| Compound | Symmetry | experimental value | Functional | Result |
|---|---|---|---|---|
| Ra$_2$BaTeO$_6$ | R$\bar{3}$ | - | HSE06 hybrid DFT | calculated lowest direct bandgap 5.13 eV |
| HgHfSe$_2$ | P$\bar{3}$m1 | - | HSE06 hybrid DFT | calculated lowest direct bandgap 0.95 eV |
| BeB2C2 | Cc | - | HSE06 hybrid DFT | calculated lowest direct bandgap 2.27 eV; ρ$_{calc}$ 2.32 g/cm³ |
| BaSnCl$_6$ | P6$_3$/m | - | HSE06 hybrid DFT | calculated lowest direct bandgap 4.02 eV |
| KZn3InO5 | R3m | - | HSE06 hybrid DFT | calculated lowest direct bandgap 2.85 eV |
| SrBeC$_4$ | R32 | - | HSE06 hybrid DFT | calculated lowest direct bandgap 4.67 eV |
| MnTcO$_3$ | Pnma | - | HSE06 hybrid DFT | calculated lowest direct bandgap 2.08 eV; ρ$_{calc}$ 6.27 g/cm³ |
| Tl$_2$InGaTe$_4$ | I$\bar{4}$2m | Tl2InGaTe4 (alloy, I4/mcm): band gap 0.85 eV (thermal gap from resistivity and Hall carrier density) | HSE06 hybrid DFT | calculated lowest direct bandgap 1.13 eV |
| Na$_2$ThS$_3$ | R$\bar{3}$ | - | HSEsol | calculated lowest direct bandgap 3.88 eV; ρ$_{calc}$ 4.24 g/cm³; E$_{hull}$ (compound itself excluded from the hull) 62 meV atom⁻¹ |
| tetragonal perovskite KNbO$_3$ | - | - | r2SCAN meta-GGA | calculated lowest direct bandgap 2.90 eV |
| K$_2$MgZnP$_2$ | P$\bar{4}$m2 | - | HSEsol | calculated lowest direct bandgap 1.79 eV; ρ$_{calc}$ 2.76 g/cm³; E$_{hull}$ (compound itself excluded from the hull) 9 meV atom⁻¹ |
| NaSn | R-3 | - | r2SCAN meta-GGA | calculated lowest direct bandgap 0.36 eV |